Computed values

ordered HgS$_{0.8}$Se$_{0.2}$ (100) surface (space group I$\bar{4}$m2, tetragonal), slab thickness = 8.4 Å | WC (remark: doubtful: it includes the strain energy of another functional's geometry) | surface energy σ 0.3 J/m^2
ordered MgScAl$_{0.5}$Ga$_{0.5}$O$_{4}$ (space group Pm, monoclinic) | LDA | mixing energy relative to MgScGaO$_{4}$ and MgScAlO$_{4}$ in the R3m structure -0.352 meV atom⁻¹
BiBr$_{5}$ClCs$_{2}$In (space group I4mm, tetragonal) | GGA-PBE | atomic volume 42 Å³/atom
BiSb$_{3}$SeTe$_{5}$ (space group Cm, monoclinic), free-standing 2D crystal, N = 2 layers | PBE+D3(BJ) | cleaving energy 0.5 J/m^2
tetragonal FeTe (space group P4/nmm), sheet, 1 layer | SevenNet-0 (machine-learned potential) (remark: doubtful: it includes the strain energy of another functional's geometry) | E$_{form}$ -0.1 eV atom⁻¹
ordered GeTe$_{0.5}$Se$_{0.5}$ (space group Pmc2$_{1}$, orthorhombic) | LDA | theoretical band gap 0.4 eV
molybdenum rhenium selenide (MoReSe$_{4}$) (space group Cm, monoclinic), free-standing 2D crystal, N = 2 layers | PBE+D3(BJ) | cleaving energy 0.6 J/m^2
C14 ZrAl2 (space group P63/mmc), (10-10) surface, 4.6 Å film | GGA-PBE | mean nearest-neighbour distance 2.728 Å | z$_{max}$ − z$_{min}$ of the slab's atomic positions 3.365 Å | shortest interatomic contact 2.519 Å
CuPt-ordered Ga2PAs (space group R3m) | GGA-PBE | atomic volume 22 Å³/atom
Ti4CN3 (space group P4/mmm), (110) surface, 8.5 Å film | r²SCAN | N(E) within ~0.2 eV of E$_{F}$ 0.360 states/eV per atom
Ta2O5 (space group Pmmn) | HSEsol | theoretical largest E$_{g}$ near the Fermi energy 3.541 eV | theoretical E$_{gap}$ (HOMO-LUMO) 3.541 eV [measured: Ta2O5 (phase not stated): band gap 3.85 eV (crystalline)]
cobalt metal, slab model of the (0001) surface, roughly 14 angstroms thick | r²SCAN | work function φ 5.0 eV
CGe$_{2}$Si$_{3}$ (11$\bar{2}$0) surface (space group P3m1, trigonal), slab thickness = 3.6 Å | LDA (remark: doubtful: it includes the strain energy of another functional's geometry) | surface energy σ 0.7 J/m^2
ordered Ga$_{0.8}$Al$_{0.2}$Sb (space group Cm, monoclinic), Vac$_{Sb}^{0}$ (site 3 of 5), 30 atoms per supercell, pure elements as reference | PET-OMat-S (machine-learned potential) | ΔE$_{f}$ 2.6 eV
GeSb2Se2Te2 (space group R3m), sheet, 1 layer | rev-vdW-DF2 (remark: doubtful) | valence band maximum below the vacuum level 4.6 eV
titanium vanadium sulfide (TiVS$_{2}$), slab model of the (010) surface, thickness ≈ 12 Å, indices referred to the ordered cell, Cr substituted for the outermost Ti | GGA-PBEsol (remark: doubtful) | N(E) within ~0.2 eV of E$_{F}$ 0.589 states/eV per atom | electron spin polarization in an energy window around E$_{F}$ 9.55 % | maximum atom-resolved spin moment 2.341 μ_B
intermetallic IrCoAl$_{2}$ (110) surface (space group Fm$\bar{3}$m, cubic), slab thickness = 8.3 Å | GGA-PBEsol | mean nearest-neighbour distance 2.480 Å | z$_{max}$ − z$_{min}$ of the slab's atomic positions 6.395 Å | shortest interatomic contact 2.430 Å
ordered Si$_{0.5}$Ge$_{0.5}$ (space group Cm, monoclinic) | GGA-PBE | lattice constant a 13.16 Å | lattice parameter b 3.967 Å | unit-cell parameter c 9.713 Å
wurtzite CdTe (space group P63mc), (11-20) surface, 11.5 Å film | PBE0@PBE | theoretical band gap 2.8 eV [measured: CdTe (P63mc): band gap 1.47 eV (film, UV-Vis absorption)]
ordered NiGe$_{0.5}$Si$_{0.5}$ (100) surface (space group P2$_{1}$, monoclinic), slab thickness = 14.0 Å | GGA-PBE | work function φ 4.6 eV
Be$_{4}$Mg$_{2}$NP$_{3}$ (space group Cm, monoclinic) | MACE-MPA-0+D3(BJ) (machine-learned potential) | atomic volume 12 Å³/atom
S$_{5}$SeSn$_{3}$ (space group Cm, monoclinic) | HSE06@PBE | theoretical band gap 1.7 eV
ordered InP$_{0.5}$As$_{0.5}$ (11$\bar{2}$0) surface (space group R$\bar{3}$m, rhombohedral), slab thickness = 5.9 Å | GGA-PBEsol | work function φ 4.6 eV
MoGe (space group P213), (001) surface, 9.9 Å film | GGA-PBE | work function φ 4.0 eV
silicon(IV) selenide (space group Ibam, orthorhombic), F$_{i}^{0}$, cell size N$_{atoms}$ = 36 | r2SCAN+D3(BJ)-ATM | M$_{tot}$ per cell 0.970 μ_B | maximum atom-resolved spin moment 0.143 μ_B
Pb$_{3}$Se$_{2}$SnTe$_{2}$ (100) surface (space group C2/m, monoclinic), slab thickness = 14.4 Å | vdW-DF-C09 | theoretical band gap 0.4 eV
intermetallic Ru$_{2}$RhCoAl$_{4}$ (space group P4/mmm, tetragonal), Mo$_{Ru}$, 25% Mo doping | GGA-PBEsol | N(E) within ~0.4 eV of E$_{F}$ 0.602 states/eV per atom | electron spin polarization in an energy window around E$_{F}$ -5.69 % | M$_{tot}$ per cell 1.445 μ_B | maximum atom-resolved spin moment 0.604 μ_B
ordered Ge$_{0.5}$Si$_{2.5}$N$_{4}$ (space group I$\bar{4}$, tetragonal), O$_{N}$ (next to 1 Ge and 2 Si), substituted fraction x = 1/16 | r²SCAN | M$_{tot}$ per cell 1 μ_B | maximum atom-resolved spin moment 0.363 μ_B
intermetallic Cu$_{3}$Sn (0001) surface (space group P6$_{3}$/mmc, hexagonal), slab thickness = 8.5 Å | MS2 (remark: doubtful) | work function φ 4.6 eV
ordered W$_{0.5}$Mo$_{0.5}$STe (space group P3m1, trigonal), Vac$_{Mo}^{0}$ (next to 6 S), 36 atoms per supercell, pure elements as reference | GGA-PBEsol (remark: doubtful: it includes the strain energy of another functional's geometry) | ΔE$_{f}$ 5.9 eV
manganese diboride (space group P6/mmm, hexagonal), Ti$_{Mn}$, substituted fraction x = 1/8 | GGA-PBE (remark: not the ground state) | energy of substitution -1.9 eV
O3-NaRhO2 (space group R-3m), Pt substituting for Rh, under +0.75% of biaxial strain in the (0001) plane, 1 in 7 | GGA-PBEsol (remark: doubtful) | energy of substitution 1.9 eV